Calculated properties

PET-OMat-S (machine-learned potential) run on monoclinic Cu2OSe (space group C2) finished: shear modulus (VRH average) = 14.21 GPa, Young's modulus (Voigt–Reuss–Hill average) = 40.48 GPa, Poisson's ratio from the Hill-averaged bulk and shear moduli = 0.424, vL (polycrystal) = 4.232 km s⁻¹, transverse elastic wave velocity in the polycrystal = 1.538 km s⁻¹, Debye temperature from elastic constants = 209.3 K
MACE-MPA-0 (machine-learned potential) run on In3P2As (space group P3m1) finished: shear modulus (VRH average) = 25.50 GPa, Young's modulus (Voigt–Reuss–Hill average) = 67.40 GPa, C11 = 104.1 GPa, C12 = 46.11 GPa, C13 = 39.04 GPa, C33 = 110.8 GPa
DFT (PBEsol) run on trigonal ordered Cd0.5Zn0.5S (space group P3m1) finished: shear modulus (VRH average) = 23.17 GPa, Young's modulus (Voigt–Reuss–Hill average) = 62.39 GPa, C11 = 95.31 GPa, C12 = 51.69 GPa, C13 = 47.41 GPa
PET-OMat-S (machine-learned potential) run on trigonal Pb3C2Ge (space group P3m1) finished: shear modulus (VRH average) = 18.73 GPa, Young's modulus (Voigt–Reuss–Hill average) = 50.29 GPa, C11 = 78.12 GPa, C12 = 31.20 GPa, C13 = 46.30 GPa, C33 = 77.26 GPa
PET-OMAD-S (machine-learned potential) run on cubic CdAg (space group Pm-3m) finished: shear modulus (VRH average) = 16.27 GPa, Young's modulus (Voigt–Reuss–Hill average) = 46.02 GPa, C11 = 90.24 GPa, C12 = 89.82 GPa, C44 = 53.20 GPa, Poisson's ratio from the Hill-averaged bulk and shear moduli = 0.415
PET-OMAD-S (machine-learned potential) run on rhombohedral ordered Sn0.5Si0.5C (space group R3m) finished: shear modulus (VRH average) = 107.3 GPa, Young's modulus (Voigt–Reuss–Hill average) = 264.0 GPa, C11 = 318.7 GPa, C12 = 90.11 GPa, C13 = 68.30 GPa, C33 = 377.9 GPa
PET-OMat-S (machine-learned potential) run on cubic Be3Ni (space group Pm-3m) finished: shear modulus (VRH average) = 78.38 GPa, Young's modulus (Voigt–Reuss–Hill average) = 203.1 GPa, C11 = 195.3 GPa, C12 = 150.9 GPa, C44 = 169.3 GPa, Poisson's ratio from the Hill-averaged bulk and shear moduli = 0.296
PET-OMat-S (machine-learned potential) run on cubic Co5CuTe8 (space group F-43m) finished: shear modulus (VRH average) = 28.87 GPa, Young's modulus (Voigt–Reuss–Hill average) = 76.50 GPa, C11 = 120.0 GPa, C12 = 49.35 GPa, C44 = 25.21 GPa, Poisson's ratio from the Hill-averaged bulk and shear moduli = 0.325
MACE-MPA-0 (machine-learned potential) run on Mg2CdZnS4 (space group Pm) finished: shear modulus (VRH average) = 19.96 GPa, Young's modulus (Voigt–Reuss–Hill average) = 53.56 GPa
WC run on hexagonal LaH2F (space group P6/mmm) finished: shear modulus (VRH average) = 18.59 GPa, Young's modulus (Voigt–Reuss–Hill average) = 50.35 GPa, C11 = 105.2 GPa, C12 = 28.26 GPa, C13 = 7.94 GPa
PET-OMat-S (machine-learned potential) run on rhombohedral Li4PCl (space group R-3m) finished: shear modulus (VRH average) = 16.27 GPa, Young's modulus (Voigt–Reuss–Hill average) = 39.54 GPa, C11 = 65.72 GPa, C12 = 14.21 GPa, C13 = 5.18 GPa, C33 = 37.90 GPa
MACE-MPA-0 (machine-learned potential) run on Li2AgBi (space group Cmcm) finished: shear modulus (VRH average) = 14.68 GPa, Young's modulus (Voigt–Reuss–Hill average) = 37.75 GPa, Poisson's ratio from the Hill-averaged bulk and shear moduli = 0.286, vL (polycrystal) = 2.783 km s⁻¹, transverse elastic wave velocity in the polycrystal = 1.523 km s⁻¹, Debye temperature from elastic constants = 181.3 K
rigid-ion Morse (force field) run on orthorhombic ordered Mg0.5Zn0.5Ge2O5 (space group Amm2) finished: shear modulus (VRH average) = 88.46 GPa, Young's modulus (Voigt–Reuss–Hill average) = 229.1 GPa, Poisson's ratio from the Hill-averaged bulk and shear moduli = 0.295, vL (polycrystal) = 7.622 km s⁻¹, transverse elastic wave velocity in the polycrystal = 4.108 km s⁻¹, Debye temperature from elastic constants = 619.7 K
DFT (PBE) run on 4H-SiC (space group P63mc) finished: shear modulus (VRH average) = 186.1 GPa, Young's modulus (Voigt–Reuss–Hill average) = 432.3 GPa, total-energy difference E − E_P3m1 = -0.95 meV atom⁻¹, Poisson's ratio from the Hill-averaged bulk and shear moduli = 0.162, estimated Vickers hardness (empirical correlation) = 28.10 GPa; vs lab value: Young's modulus 405 GPa (4-layer polytype, ceramic, mixed 4H/6H, powder with 3.36 wt% O, 3.15 g/cm3), Poisson's ratio 0.14 (4H), Knoop hardness 24.26 GPa (4-layer polytype, ceramic, 300 g load, mixed 4H/6H, powder with 0.6 wt% O); SiC (alpha, P63mc): shear modulus 186 GPa (293 K)
r2SCAN meta-GGA run on ilmenite SnZnO3 finished: shear modulus (VRH average) = 48.08 GPa, Young's modulus (Voigt–Reuss–Hill average) = 131.8 GPa, C11 = 311.0 GPa, C12 = 155.9 GPa, C13 = 101.3 GPa
MACE-MPA-0 (machine-learned potential) run on hexagonal Pd5La (space group P6/mmm) finished: shear modulus (VRH average) = 45.66 GPa, Young's modulus (Voigt–Reuss–Hill average) = 121.0 GPa, C11 = 173.1 GPa, C12 = 92.97 GPa, C13 = 74.12 GPa, C33 = 207.7 GPa
SevenNet-l3i5 (machine-learned potential) run on orthorhombic ordered Ta0.5Nb0.5O2 (space group Cmmm) finished: shear modulus (VRH average) = 69.44 GPa, Young's modulus (Voigt–Reuss–Hill average) = 188.6 GPa
PET-OMat-S+D3(BJ) (machine-learned potential) run on rhombohedral ScLuB2S6 (space group R-3) finished: shear modulus (VRH average) = 30.01 GPa, Young's modulus (Voigt–Reuss–Hill average) = 79.44 GPa, C11 = 136.2 GPa, C12 = 66.42 GPa, C13 = 55.80 GPa, C33 = 79.46 GPa
MACE-MPA-0 (machine-learned potential) run on orthorhombic YCsOS (space group Pmm2) finished: shear modulus (VRH average) = 7.46 GPa, Young's modulus (Voigt–Reuss–Hill average) = 21.04 GPa
MACE-MPA-0 (machine-learned potential) run on monoclinic Al2GaYN4 (space group Pm) finished: shear modulus (VRH average) = 55.70 GPa, Young's modulus (Voigt–Reuss–Hill average) = 148.7 GPa, Poisson's ratio from the Hill-averaged bulk and shear moduli = 0.335, vL (polycrystal) = 7.146 km s⁻¹, transverse elastic wave velocity in the polycrystal = 3.560 km s⁻¹, Debye temperature from elastic constants = 509.9 K
PBE+D3(BJ) run on trigonal ordered InSe0.5S0.5 (space group P3m1) finished: shear modulus (VRH average) = 16.49 GPa, Young's modulus (Voigt–Reuss–Hill average) = 41.76 GPa, C11 = 70.11 GPa, C12 = 24.61 GPa, C13 = 14.51 GPa
MACE-MPA-0 (machine-learned potential) run on orthorhombic Ni2CoFeB2 (space group Fmm2) finished: shear modulus (VRH average) = 115.9 GPa, Young's modulus (Voigt–Reuss–Hill average) = 300.1 GPa, Poisson's ratio from the Hill-averaged bulk and shear moduli = 0.294, vL (polycrystal) = 7.057 km s⁻¹, transverse elastic wave velocity in the polycrystal = 3.810 km s⁻¹, Debye temperature from elastic constants = 613.3 K
rigid-ion Morse (force field) run on tetragonal SnZrBa2O6 (space group P4/mmm) finished: shear modulus (VRH average) = 97.82 GPa, Young's modulus (Voigt–Reuss–Hill average) = 245.3 GPa, C11 = 293.0 GPa, C12 = 112.7 GPa, C13 = 89.95 GPa, C33 = 324.4 GPa
PET-MAD-S 1.6 (machine-learned potential) run on NaCl-type InSb finished: shear modulus (VRH average) = 26.30 GPa, Young's modulus (Voigt–Reuss–Hill average) = 67.34 GPa, C11 = 118.6 GPa, C12 = 17.31 GPa, C44 = 16.41 GPa; vs lab value: InSb (F-43m): shear modulus 22.1 GPa (isotropic average of measured elastic constants); InSb (zincblende, F-43m): Young's modulus 61.9 GPa (isotropic polycrystal average)
GFN1-xTB (tight binding) run on wurtzite GaAs finished: shear modulus (VRH average) = 28.40 GPa, Young's modulus (Voigt–Reuss–Hill average) = 72.52 GPa, C11 = 95.50 GPa, C12 = 36.29 GPa, C13 = 26.42 GPa, C33 = 118.2 GPa; vs lab value: GaAs (F-43m): Young's modulus 117 GPa; GaAs (zincblende, F-43m): shear modulus 48.8 GPa (isotropic polycrystal average)
MACE-MPA-0 (machine-learned potential) run on trigonal Al3Ga2InP6 (space group P31m) finished: shear modulus (VRH average) = 41.68 GPa, Young's modulus (Voigt–Reuss–Hill average) = 107.6 GPa, C11 = 143.6 GPa, C12 = 65.02 GPa, C13 = 45.76 GPa, C33 = 173.0 GPa
CHGNet 0.3.0 (machine-learned potential) run on Ru (space group Fm-3m) finished: shear modulus (VRH average) = 43.86 GPa, Young's modulus (Voigt–Reuss–Hill average) = 125.1 GPa, C11 = 303.6 GPa, C12 = 273.9 GPa, C44 = 86.95 GPa, Poisson's ratio from the Hill-averaged bulk and shear moduli = 0.426; vs lab value: Ru (P63/mmc): shear modulus 172 GPa; Ru (hcp, P63/mmc): Young's modulus 431.49 GPa, Poisson's ratio 0.25
PBE+D3 run on tetragonal Ag2FBr (space group P4/nmm) (remark: doubtful: the cell is unstable against strain in DFT) finished: shear modulus (VRH average) = 8.50 GPa, Young's modulus (Voigt–Reuss–Hill average) = 23.98 GPa, C11 = 56.62 GPa, C12 = 42.65 GPa, C13 = 35.16 GPa, C33 = 60.34 GPa
PET-OMat-S (machine-learned potential) run on luzonite-type In0.75Ga0.25As (space group P-43m) finished: shear modulus (VRH average) = 26.94 GPa, Young's modulus (Voigt–Reuss–Hill average) = 68.67 GPa, C11 = 74.72 GPa, C12 = 38.73 GPa, C44 = 35.31 GPa, Poisson's ratio from the Hill-averaged bulk and shear moduli = 0.274
r2SCAN meta-GGA run on tetragonal ordered Sc0.5Ga0.5N (space group P4/mmm) finished: shear modulus (VRH average) = 149.9 GPa, Young's modulus (Voigt–Reuss–Hill average) = 364.4 GPa, C11 = 446.7 GPa, C12 = 59.70 GPa, C13 = 139.6 GPa, C33 = 353.8 GPa
PET-OMat-S (machine-learned potential) run on Ru2RhCo (space group Pmm2) finished: shear modulus (VRH average) = 131.1 GPa, Young's modulus (Voigt–Reuss–Hill average) = 330.9 GPa, Poisson's ratio from the Hill-averaged bulk and shear moduli = 0.262, vL (polycrystal) = 5.941 km s⁻¹, transverse elastic wave velocity in the polycrystal = 3.375 km s⁻¹, Debye temperature from elastic constants = 473.5 K
MACE-MPA-0 (machine-learned potential) run on rhombohedral ordered Sc0.8Al0.2N (space group R-3m) finished: shear modulus (VRH average) = 150.7 GPa, Young's modulus (Voigt–Reuss–Hill average) = 364.4 GPa, C11 = 423.9 GPa, C12 = 117.3 GPa, C13 = 84.62 GPa, C33 = 457.6 GPa